hP12-WB₂ in #194
functional: DFT (PBE)
lattice parameter a: 3.019 Å
c-axis lattice parameter: 14.06 Å
calculated density: 12.29 g/cm^3
⟨dNN⟩: 1.941 Å
d_min(B–first shell): 1.743 Å
longest B bond length in the first coordination shell: 1.858 Å
measured: a = 2.984, c = 13.886 Å (polycrystal, powder XRD); WB2 (hexagonal): density = 12.75 g/cm³

tetragonal Sn₅MgO₆ in #99, (001) in-plane biaxial strain of +0.8%
functional: r2SCAN+D3(BJ)
lattice parameter a: 3.850 Å
c-axis lattice parameter: 14.12 Å
calculated density: 5.662 g/cm^3
⟨dNN⟩: 2.163 Å
d_min(O–first shell): 1.971 Å
longest O bond length in the first coordination shell: 2.254 Å

trigonal PdNi₃Si₂ in #164, at 6 GPa
functional: DFT (PBE)
lattice parameter a: 3.923 Å
c-axis lattice parameter: 5.213 Å
calculated density: 8.093 g/cm^3
⟨dNN⟩: 2.371 Å
d_min(Si–first shell): 2.266 Å
longest Si bond length in the first coordination shell: 2.806 Å

tetragonal W₃MoO₁₂ in #107, at 6 GPa
functional: DFT (PBEsol)
lattice parameter a: 7.434 Å
c-axis lattice parameter: 7.775 Å
calculated density: 6.488 g/cm^3
⟨dNN⟩: 1.806 Å